How well do first-principles methods describe α-ZrW2O8?

Density
- calculated, r²SCANh: 5.02 g/cm³
- calculated, r²SCAN+rVV10: 5.03 g/cm³
- calculated, r2SCAN: 4.99 g/cm³
- calculated, HSE06: 5.01 g/cm³
- expt.: 5.08 g/cm³
- expt.: 5.0345 g/cm³ (cubic, ordered, 0.3 K)

Lattice constant a
- calculated, LDA: 9.122 Å
- calculated, PBE+U: 9.29 Å
- calculated, revPBE: 9.344 Å
- calculated, vdW-DF-cx: 9.223 Å
- calculated, optB88-vdW: 9.252 Å
- calculated, optB86b-vdW: 9.236 Å
- calculated, PBE0: 9.199 Å
- calculated, MS2: 9.214 Å
- calculated, PBEsol: 9.2 Å
- calculated, BLYP: 9.36 Å
- calculated, HSE06: 9.188 Å
- calculated, PBE: 9.285 Å
- calculated, HSEsol: 9.143 Å
- calculated, r2SCAN: 9.21 Å
- expt.: 9.18 Å (cubic, 2 K, high-resolution powder diffraction)
- expt.: 9.155 Å (302 K, diffraction)

C11
- calculated, HSE06: 157 GPa
- calculated, LDA: 157 GPa
- calculated, r²SCAN0: 166 GPa
- calculated, PBE0: 157 GPa
- calculated, PBE: 140 GPa
- calculated, rev-vdW-DF2: 145 GPa
- calculated, r²SCANh: 159 GPa
- calculated, PBE+U: 143 GPa
- calculated, r2SCAN: 155 GPa
- calculated, optB86b-vdW: 145 GPa
- calculated, B3LYP: 150 GPa
- calculated, PBEsol: 150 GPa
- calculated, vdW-DF2: 133 GPa
- calculated, SCAN: 152 GPa
- expt.: 161.8 GPa (0 K, resonant ultrasound)
- expt.: 128.4 GPa (alpha, cubic, 300 K, resonant ultrasound)
- expt.: 127.6 GPa (alpha, cubic, single crystal, 300 K, pulse-echo ultrasound)

Highest zone-center phonon (calculated without LO-TO splitting)
- calculated, r²SCANh: 1055 cm⁻¹
- calculated, r2SCAN: 1036 cm⁻¹
- expt.: 1030 cm⁻¹ (powder, 298 K, Raman)

Band gap
- calculated, optB86b-vdW: 3.65 eV
- calculated, TASK, on the r²SCAN structure: 4.77 eV
- calculated, PBEsol-1/2, on the r²SCAN structure: 5.32 eV
- calculated, B3LYP: 5.49 eV
- calculated, HSE06, on the r²SCAN structure: 5.17 eV
- calculated, DD-r²SCANH with spin-orbit coupling: 6.65 eV
- calculated, LDA: 3.64 eV
- calculated, PBE0: 6.03 eV
- calculated, PBE: 3.64 eV
- calculated, PBEsol: 3.63 eV
- calculated, HSE06: 5.21 eV
- calculated, r²SCAN+D4: 4.18 eV
- calculated, G0W0@r²SCAN: 6.01 eV
- calculated, HISS, on the r²SCAN structure: 5.98 eV
- expt.: 4.0 eV

Bulk modulus
- calculated, revTPSS: 94.1 GPa
- calculated, vdW-DF2: 85.2 GPa
- calculated, HSE06: 100 GPa
- calculated, r2SCAN: 100 GPa
- calculated, RPBE: 74.9 GPa
- calculated, PBE0: 101 GPa
- calculated, PBE+U: 91.6 GPa
- calculated, optB88-vdW: 93.5 GPa
- calculated, PBE: 89.9 GPa
- calculated, revPBE: 79.6 GPa
- calculated, PBEsol: 97.8 GPa
- calculated, LDA: 105 GPa
- calculated, BLYP: 84.5 GPa
- calculated, rVV10: 91.5 GPa
- expt.: 74.5 GPa (alpha, cubic, 300 K, resonant ultrasound)
- expt.: 75.5 GPa (alpha, cubic, single crystal, 300 K, pulse-echo ultrasound)
- expt.: 72.5 GPa (cubic)
- expt.: 104.3 GPa (0 K, resonant ultrasound)

C44
- calculated, revPBE: 28 GPa
- calculated, MS2: 27.3 GPa
- calculated, optB88-vdW: 25 GPa
- calculated, rVV10: 23.8 GPa
- calculated, PBE: 27.3 GPa
- calculated, PBE+U: 26.8 GPa
- calculated, optB86b-vdW: 25 GPa
- calculated, PBE0: 29.8 GPa
- calculated, r2SCAN: 27.4 GPa
- calculated, LDA: 22.9 GPa
- calculated, vdW-DF3-opt2: 25.3 GPa
- calculated, PBEsol: 25.7 GPa
- calculated, HSE06: 29.8 GPa
- calculated, BEEF-vdW: 27.8 GPa
- expt.: 27.4 GPa (alpha, cubic, 300 K, resonant ultrasound)

Debye temperature
- calculated, r2SCAN: 327 K
- expt.: 311 K (calorimetric, low-temperature heat capacity)
- expt.: 333 K (0 K, from elastic constants, resonant ultrasound)

Volume
- calculated, revTPSS: 18.06 Å³/atom
- calculated, PBEsol: 17.7 Å³/atom
- calculated, PBE: 18.19 Å³/atom
- calculated, HSE06: 17.69 Å³/atom
- calculated, r2SCAN: 17.75 Å³/atom
- calculated, HSEsol: 17.37 Å³/atom
- calculated, LAK: 17.93 Å³/atom
- calculated, PBE0: 17.69 Å³/atom
- calculated, r²SCAN+D4: 17.65 Å³/atom
- calculated, r²SCAN+rVV10: 17.61 Å³/atom
- calculated, LDA: 17.25 Å³/atom
- calculated, MS2: 17.78 Å³/atom
- calculated, r²SCAN0: 17.46 Å³/atom
- calculated, vdW-DF3-opt2: 17.88 Å³/atom
- expt.: 17.44 Å³/atom (diffraction)

C12
- calculated, rVV10: 66.7 GPa
- calculated, PBE: 64.7 GPa
- calculated, r2SCAN: 72 GPa
- calculated, HSE06: 71.9 GPa
- calculated, PBE0: 72.2 GPa
- calculated, optB88-vdW: 67.9 GPa
- calculated, revPBE: 55.8 GPa
- calculated, LDA: 79.1 GPa
- calculated, r²SCANh: 73.6 GPa
- calculated, r²SCAN0: 76.6 GPa
- calculated, PBEsol: 71.7 GPa
- calculated, revTPSS: 68.3 GPa
- calculated, r²SCAN+D4: 72.1 GPa
- calculated, RPBE: 52 GPa
- expt.: 75.5 GPa (0 K, resonant ultrasound)